First-principles data

MACE-MPA-0+D3(BJ) (machine-learned potential) predicts that a neutral interstitial H atom in orthorhombic FeS2 (supercell of 24 atoms, under sulfur-rich conditions) has an energy of formation of 1.20 eV. GGA-PBE predicts that substitutional Zn on the Co site in AgCoO2 [P63/mmc, no. 194] (25% Zn doping) (remark: doubtful) has a net μ_spin per cell of 0.176 μ_B and a largest local spin magnetic moment μ_spin of 0.065 μ_B. In the lab, WSSe (P3m1) shows an optical gap of 1.89 eV (film, 1 layer, 4 K, reflectance contrast and photoluminescence). LDA gives WSSe [P-3m1, no. 164] a computed band gap of 0.65 eV. GGA-PBE predicts that the BaHfS3(11-20) surface [P3m1, no. 156] (t_film = 4.4 Å) (remark: doubtful: it includes the strain energy of another functional's geometry) has a γ_surf of 0.06 J m⁻². r²SCAN predicts that a neutral Si monovacancy (site 1 of 3) in GeSi3C3Sn [P3m1, no. 156] (32-atom host supercell, chemical potentials taken from the elemental phases) has an energy of formation of 3.95 eV. EAM (force field) predicts that the NiCu(001) surface [C2/m, no. 12] (t_film = 4.2 Å) has a γ_surf of 2.76 J m⁻². GGA-PBE predicts that the LiNiO2(001) surface [I41/amd, no. 141] (t_film = 8.3 Å) has a vacuum work function of 4.90 eV. GGA-PBEsol gives Bi substituting for Si in PbSiGe2 [P-4m2] (1 in 8) a mean density of states in a window of roughly ±0.4 eV centred on EF of 0.176 states/eV per atom.